We ran PBE+U on GdPr3Co8P8 (P4/mmm) and found that its length of lattice vector a is 3.850 Å and its lattice parameter c is 20.44 Å. We ran DFT-PBEsol on WRe<sub>7</sub> (Pmmm) (+1.5% uniaxial strain along [100]) and found that its length of lattice vector a is 2.795 Å, its b lattice parameter is 5.495 Å, its lattice parameter c is 7.744 Å, its mass density is 20.77 g/cm3, its ⟨d<sub>NN</sub>⟩ is 2.725 Å and its smallest first-neighbour distance of tungsten is 2.747 Å. We ran DFT (LDA) on WMo3N4 (P-6m2) (+2% uniaxial strain along [1-100]) and found that its length of lattice vector a is 2.864 Å, its lattice parameter c is 11.24 Å, its mass density is 11.11 g/cm3, its ⟨d<sub>NN</sub>⟩ is 2.136 Å, its smallest first-neighbour distance of tungsten is 2.117 Å and its maximum distance from W to its first-shell neighbors is 2.133 Å. When Na<sub>6</sub>PBi (R-3m) (+2.4% biaxial strain in the (0001) plane) is calculated with DFT-PBEsol, the length of lattice vector a is 5.281 Å, the lattice parameter c is 25.12 Å, the mass density is 3.103 g/cm3, the ⟨d<sub>NN</sub>⟩ is 3.050 Å, the smallest first-neighbour distance of sodium is 2.852 Å and the maximum distance from Na to its first-shell neighbors is 3.834 Å. We ran DFT-PBEsol on ordered CdSn<sub>0.5</sub>Si<sub>0.5</sub>O<sub>3</sub> (R3) and found that its length of lattice vector a is 5.228 Å, its lattice parameter c is 14.80 Å, its mass density is 6.648 g/cm3, its ⟨d<sub>NN</sub>⟩ is 1.922 Å, its smallest first-neighbour distance of oxygen is 1.802 Å and its maximum distance from O to its first-shell neighbors is 2.190 Å. When rutile niobium(IV) oxide (at 2 GPa) is calculated with DFT (r2SCAN), the length of lattice vector a is 4.932 Å, the lattice parameter c is 2.881 Å, the mass density is 5.919 g/cm3, the ⟨d<sub>NN</sub>⟩ is 1.998 Å, the smallest first-neighbour distance of niobium is 1.998 Å and the maximum distance from Nb to its first-shell neighbors is 2.072 Å. Experimentally, NbO2 (rutile type, P42/mnm) at ambient pressure has a density of 5.9 g/cm³. Experimentally, NbO2 (rutile, P42/mnm) at ambient pressure has a = 4.84 Å. We ran DFT-PBEsol on Pt<sub>3</sub>Pd<sub>3</sub>GeSi<sub>2</sub> (Amm2) (-1.2% biaxial strain in the (001) plane) and found that its length of lattice vector a is 3.446 Å, its b lattice parameter is 11.18 Å, its lattice parameter c is 6.738 Å, its mass density is 13.23 g/cm3, its ⟨d<sub>NN</sub>⟩ is 2.457 Å and its smallest first-neighbour distance of palladium is 2.380 Å. We ran PBE+U on NaSrCoF<sub>6</sub> (P1) and found that its length of lattice vector a is 5.538 Å, its b lattice parameter is 5.569 Å and its lattice parameter c is 10.23 Å. When In2AuSb3 (P-3m1) is calculated with DFT-PBEsol, the length of lattice vector a is 4.216 Å, the lattice parameter c is 10.13 Å, the mass density is 8.434 g/cm3 and the ⟨d<sub>NN</sub>⟩ is 2.886 Å. We ran PBE+U on Gd<sub>3</sub>Cu<sub>4</sub>Ga<sub>7</sub> (C2/m) and found that its length of lattice vector a is 15.70 Å, its b lattice parameter is 4.229 Å, its lattice parameter c is 9.531 Å and its cell angle beta (conventional cell) is 127.3 deg. We ran rev-vdW-DF2 on Ge<sub>2</sub>SbGaTe<sub>5</sub> (P3m1) and found that its length of lattice vector a is 4.195 Å, its lattice parameter c is 16.70 Å, its mass density is 6.357 g/cm3, its ⟨d<sub>NN</sub>⟩ is 2.927 Å, its smallest first-neighbour distance of tellurium is 2.787 Å and its maximum distance from Te to its first-shell neighbors is 3.189 Å. When ordered Hg<sub>0.5</sub>Zn<sub>0.5</sub>Se (P3m1) is calculated with DFT (r2SCAN), the length of lattice vector a is 4.169 Å, the lattice parameter c is 34.63 Å, the mass density is 6.750 g/cm3, the ⟨d<sub>NN</sub>⟩ is 2.530 Å, the smallest first-neighbour distance of mercury is 2.628 Å and the maximum distance from Hg to its first-shell neighbors is 2.650 Å. When CdHgZn2Se4 (P3m1) (+2% biaxial strain in the (11-20) plane) is calculated with DFT-PBE, the length of lattice vector a is 4.263 Å, the lattice parameter c is 14.22 Å, the mass density is 5.745 g/cm3, the ⟨d<sub>NN</sub>⟩ is 2.562 Å, the smallest first-neighbour distance of mercury is 2.687 Å and the maximum distance from Hg to its first-shell neighbors is 2.708 Å. When CuSbOS (R3m) (at 4 GPa) is calculated with DFT-PBE, the length of lattice vector a is 3.865 Å, the lattice parameter c is 15.55 Å, the mass density is 5.779 g/cm3, the ⟨d<sub>NN</sub>⟩ is 2.245 Å, the smallest first-neighbour distance of sulfur is 2.258 Å and the maximum distance from S to its first-shell neighbors is 2.470 Å. We ran DFT-PBEsol on tetragonal lithium indate (+3.6% biaxial strain in the (001) plane) and found that its length of lattice vector a is 4.495 Å, its lattice parameter c is 8.846 Å, its mass density is 5.713 g/cm3, its ⟨d<sub>NN</sub>⟩ is 2.161 Å, its smallest first-neighbour distance of lithium is 2.249 Å and its maximum distance from Li to its first-shell neighbors is 2.292 Å. In experiments on unstrained LiInO2 (I41/amd), a = 4.312, c = 9.342 Å (single crystal, diffraction). When CaMgCl4 (C2/m) (+1% uniaxial strain along [010]) is calculated with PBE+D3(BJ), the length of lattice vector a is 13.34 Å, the b lattice parameter is 3.874 Å, the lattice parameter c is 6.690 Å, the mass density is 2.286 g/cm3, the ⟨d<sub>NN</sub>⟩ is 2.554 Å and the smallest first-neighbour distance of chlorine is 2.490 Å. When lanthanum yttriate (LaYO<sub>3</sub>) (P3m1) is calculated with DFT-PBE, the length of lattice vector a is 3.812 Å, the lattice parameter c is 6.047 Å, the mass density is 6.018 g/cm3, the ⟨d<sub>NN</sub>⟩ is 2.333 Å, the smallest first-neighbour distance of lanthanum is 2.349 Å and the maximum distance from La to its first-shell neighbors is 2.618 Å. We ran DFT-PBE on w-BN (P63mc) (-2.4% uniaxial strain along [1-100]) and found that its length of lattice vector a is 2.512 Å, its lattice parameter c is 4.230 Å, its mass density is 3.518 g/cm3, its ⟨d<sub>NN</sub>⟩ is 1.540 Å, its smallest first-neighbour distance of boron is 1.540 Å and its maximum distance from B to its first-shell neighbors is 1.583 Å. As measured, unstrained BN (wurtzite, P63mc) has a = 2.56, c = 4.23 Å and a density of 3.48 g/cm³ (300 K). We ran DFT-PBEsol on Hf<sub>4</sub>CN<sub>3</sub> (Cmmm) (-3% uniaxial strain along [100]) and found that its length of lattice vector a is 6.201 Å, its b lattice parameter is 9.060 Å, its lattice parameter c is 3.237 Å, its mass density is 14.02 g/cm3, its ⟨d<sub>NN</sub>⟩ is 2.240 Å and its smallest first-neighbour distance of hafnium is 2.235 Å. When Ti<sub>2</sub>N<sub>2</sub>O (Cmc2<sub>1</sub>) (+1% uniaxial strain along [100]) is calculated with DFT-PBEsol, the length of lattice vector a is 10.12 Å, the b lattice parameter is 5.948 Å, the lattice parameter c is 5.403 Å, the mass density is 2.855 g/cm3, the ⟨d<sub>NN</sub>⟩ is 1.845 Å and the smallest first-neighbour distance of oxygen is 1.815 Å. We ran DFT-PBE on RuCoNi<sub>2</sub>Si<sub>8</sub> (P4mm) and found that its length of lattice vector a is 3.835 Å, its lattice parameter c is 11.12 Å, its mass density is 5.096 g/cm3, its ⟨d<sub>NN</sub>⟩ is 2.339 Å, its smallest first-neighbour distance of silicon is 2.297 Å and its maximum distance from Si to its first-shell neighbors is 3.052 Å. When orthorhombic silicon(IV) sulfide (Ibam) is calculated with PBE+D3(BJ), the length of lattice vector a is 5.403 Å, the b lattice parameter is 9.556 Å, the lattice parameter c is 5.527 Å, the mass density is 2.146 g/cm3, the ⟨d<sub>NN</sub>⟩ is 2.140 Å and the shortest interatomic distance involving Si is 2.140 Å. When it is measured, a = 5.564 Å (structure determination, on the paper's own axes) and the density is 2.02 g/cm³ (orthorhombic). We ran DFT-PBEsol on Ti<sub>3</sub>VO<sub>8</sub> (C2/m) (+1.5% uniaxial strain along [010]) and found that its length of lattice vector a is 9.096 Å, its b lattice parameter is 5.910 Å, its lattice parameter c is 4.544 Å, its mass density is 4.386 g/cm3, its ⟨d<sub>NN</sub>⟩ is 1.926 Å and its smallest first-neighbour distance of titanium is 1.937 Å. We ran r²SCAN+rVV10 on CdPbO<sub>2</sub> (P4mm) (at 1 GPa) and found that its length of lattice vector a is 4.218 Å, its lattice parameter c is 3.773 Å, its mass density is 8.695 g/cm3, its ⟨d<sub>NN</sub>⟩ is 2.249 Å and its Pb-site bond length averaged over the 4 nearest neighbours is 2.383 Å.